First-principles data

formula  space group  system  method  result  experiment
tetragonal Bi$_{2}$SnTe$_{2}$  No. 139  -  r2SCAN  density ρ 7.88 g/cm3; energy relative to competing phases 109 meV/atom; cohesive energy (E$_{coh}$) 2.56 eV per atom; electronic density of states at the Fermi level N(E$_{F}$) 0.56 per eV per atom  -
LiLa2Mg3  P63/mmc  -  r2SCAN  atomic volume 28 Å³/atom  -
hexagonal NiTe$_{2}$Ti$_{3}$Zr$_{3}$  No. 189  -  r2SCAN  net spin moment 0.0 Bohr magnetons per atom  -
triclinic Ca$_{5}$I$_{12}$Na$_{2}$  No. 2  -  r2SCAN  net spin moment 0.0 Bohr magnetons per atom  -
monoclinic S$_{28}$Ti$_{9}$Zr$_{5}$  No. 12  -  r²SCAN+rVV10  atomic volume 21 Å³/atom  -
hexagonal Al$_{3}$Ni$_{2}$Yb  No. 191  -  PBEsol  Hubbard-I promotion energy of an f electron into empty conduction states 5.7 eV  -
rhombohedral C$_{4}$Lu$_{2}$MoTa  No. 166  -  r2SCAN  ΔE$_{f}$ -0.5 eV per atom  -
tetragonal B$_{2}$C$_{2}$Pr  No. 127  -  r²SCAN+rVV10  atomic volume 11 Å³/atom  volume = 11.07 Å³/atom (diffraction)
orthorhombic CaCo$_{2}$O$_{6}$Pt  No. 63  -  r2SCAN  optical dielectric constant 5.51; min. optical phonon freq. (Γ point) 42 cm-1; highest phonon frequency at Γ with the non-analytical term correction 687 cm-1  -
CaMgGa  P-62m  -  r2SCAN  density ρ 3.06 g/cm3; energy relative to competing phases -16 meV/atom; cohesive energy (E$_{coh}$) 2.61 eV per atom; electronic density of states at the Fermi level N(E$_{F}$) 0.61 per eV per atom  -
cubic Li$_{2}$PtSb  No. 216  -  PBEsol  atomic volume 15 Å³/atom  -
olivine AsLiMgO$_{4}$  -  -  HSE06  ΔE$_{f}$ -2.1 eV per atom  -
rhombohedral ClInSe  No. 160  -  r²SCAN+rVV10  m*$_{DOS}$,e 1.10 m_0; lightest principal electron mass 0.45 m_0; maximum directional electron effective mass 0.71 m_0; vertical energy gap from the conduction band edge to the next band up 2.96 eV; hole DOS mass 4.37 m_0; smallest principal effective mass of holes 0.72 m_0  -
tetragonal Cl$_{4}$HgSr  No. 121  -  r²SCAN+rVV10  density ρ 4.28 g/cm3; energy relative to competing phases 91 meV/atom; cohesive energy (E$_{coh}$) 3.12 eV per atom  -
trigonal Nb$_{4}$Sn$_{2}$CH  No. 164  -  r2SCAN  ΔE$_{f}$ -0.3 eV per atom  -
HfZrCu  P4/nmm  -  linear response in r²SCAN  EPC constant λ 0.35  -
orthorhombic AlIS  No. 29  -  r²SCAN+rVV10  calculated bandgap energy 3.5 eV  -
hexagonal CaSiZn  No. 187  -  r2SCAN  ΔE$_{f}$ -0.5 eV per atom  -
orthorhombic I$_{3}$RbSr  No. 62  -  HSE06  calculated bandgap energy 5.0 eV  -
monoclinic B$_{2}$CsO$_{6}$Ta  No. 8  start: r²SCAN  GW (G₀W₀@r²SCAN)  calculated bandgap energy 5.7 eV  -
BaSbTe2  P4/mmm  wavelength: 532, thickness: 10  PBEsol, from the optical spectrum  ω$_{p}$,intra 5.45 eV  -
rhombohedral F$_{6}$PtSr  No. 148  temperature: 300  Boltzmann equation in PET-MAD, on a structure that the potential relaxed and DFT didn't  relative coherence contribution to the lattice thermal conductivity at 300 K (BTE, machine-learned potential) 11 %; proportion of heat-carrying phonon scattering due to 4-phonon interactions at 300 K (Peierls-Boltzmann equation, machine-learning force field) 18 %; κ-weighted median phonon MFP (MLIP, BTE, 300 K) 6.0 nm  -
tetragonal Br$_{3}$InNa$_{2}$  No. 129  -  r²SCAN+rVV10  ΔE$_{f}$ -1.4 eV per atom  -
orthorhombic NNiZr$_{2}$  No. 63  -  r2SCAN  ΔE$_{f}$ -1.1 eV per atom  -